Calculated properties

Within GGA-PBEsol, BaPbHf2O6 (Pmm2) (+1.6% uniaxial strain along [001]) is found to have a CBM effective mass of 0.99 m_0.

Na3SbSe3 (P2_13) was studied in PET-OMAD-S (machine-learned potential), where its formation energy equals -0.82 eV per atom.

SnSi2O6 (C2) (on the lattice of GeSi2O6) was studied in r2SCAN meta-GGA, where its mean NN distance equals 1.649 Å and its mean distance d_avg of the 4 nearest atoms from the Sn site equals 1.928 Å.

Within r2SCAN meta-GGA, chromium metal (Cr) (Im-3m) is found to have a mean atomic volume of 11.2 Å³/atom. Measurements on Cr (Im-3m) find a volume of 11.99 Å³/atom (diffraction).